Nb6Cu3Ag intermetallic (space group #38)
functional: r2SCAN+D3(BJ)-ATM
volume per atom: 16.0 Å³/atom

LiHg2BSe4 (space group I-4), +3% biaxial strain in the (001) plane
functional: HSE06
volume per atom: 23.5 Å³/atom

Ge1 H1 Na1 (space group #11)
functional: r2SCAN
volume per atom: 17.5 Å³/atom

half-Heusler LaPtBi
functional: MACE-MPA-0 (machine-learned potential)
volume per atom: 27.9 Å³/atom

AgAl intermetallic (space group #62)
functional: vdW-DF
volume per atom: 18.9 Å³/atom
experiment: AgAl (R-3m): volume = 17.18 Å³/atom (diffraction)

Al1 Ge2 La1 Pt1 (space group #107)
functional: AM05
volume per atom: 19.7 Å³/atom

Cd3 Hg2 S4 Te1 (space group #44), (100)-plane biaxial strain: -1.5%
functional: HISS+SOC
volume per atom: 26.4 Å³/atom

palladium copper antimonide (PdCu4Sb) (space group #216), at 4 gigapascals
functional: r2SCAN
volume per atom: 13.4 Å³/atom

MgCu2GeTe3Se (space group Cm)
functional: HSE06
volume per atom: 27.1 Å³/atom

WTa2Ru5 intermetallic (space group #42)
functional: PBEsol
volume per atom: 14.7 Å³/atom

cesium rubidium zinc telluride (CsRbZnTe) (space group #216)
functional: PBEsol
volume per atom: 39.8 Å³/atom

scandium gallium aluminum nitride (ScGa2Al2N5) (space group #160)
functional: HSE06
volume per atom: 11.6 Å³/atom

Al5 As3 Sb2 (space group #44), (001)-plane biaxial strain: +1%
functional: PBEsol
volume per atom: 25.6 Å³/atom

YCuOSe (space group P4/nmm), at 5 GPa
functional: r2SCAN
volume per atom: 15.6 Å³/atom

magnesium zinc cadmium oxide (Mg4ZnCdO6) (space group #12)
functional: HSE06
volume per atom: 10.1 Å³/atom

Pd4Sn intermetallic (space group #10)
functional: r2SCAN
volume per atom: 17.4 Å³/atom

Mg2CdZnO4 (space group P-4m2), +2% biaxial strain in the (001) plane
functional: PBEsol
volume per atom: 12.9 Å³/atom

InSnBi intermetallic (space group #216)
functional: LDA
volume per atom: 30.5 Å³/atom

Cs2 I4 Se1 (space group #139), (001)-plane biaxial strain: +2.4%
functional: WC
volume per atom: 51.3 Å³/atom

CsRbK2I4 (space group P2/m)
functional: HSE06
volume per atom: 50.5 Å³/atom

Sc3C2 (space group C2/m)
functional: r2SCAN
volume per atom: 16.7 Å³/atom

titanium tin nitride (Ti2SnN) (space group #166)
functional: HSE06
volume per atom: 14.5 Å³/atom

lead tin magnesium selenide (Pb2SnMgSe4) (space group #6)
functional: MACE-MPA-0 (machine-learned potential)
volume per atom: 33.2 Å³/atom

niobium indium carbide (Nb2InC) (space group #160)
functional: PET-MAD-S 1.6 (machine-learned potential)
volume per atom: 15.8 Å³/atom

vanadium niobium nitride (VNb4N5) (space group #187)
functional: WC
volume per atom: 10.3 Å³/atom

Zr2S (space group P63/mmc), -1.5% uniaxial strain along [0001]
functional: r2SCAN
volume per atom: 20.3 Å³/atom

AlB2N3 (space group Cm), -3% uniaxial strain along [100]
functional: r2SCAN+rVV10
volume per atom: 8.4 Å³/atom

Na2ZrCl6 (space group I4/m)
functional: r2SCAN+D3(BJ)-ATM
volume per atom: 26.4 Å³/atom

N1 Si1 (space group #58)
functional: LDA
volume per atom: 12.2 Å³/atom

hafnium platinum zirconium nitride (HfPt3Zr4N2) (space group #69)
functional: PBEsol
volume per atom: 16.3 Å³/atom

MgIrPtZn intermetallic (space group #216)
functional: rMS-RPBEl
volume per atom: 14.3 Å³/atom

manganese nitride (Mn3N) (space group #187)
functional: PBEsol
volume per atom: 8.9 Å³/atom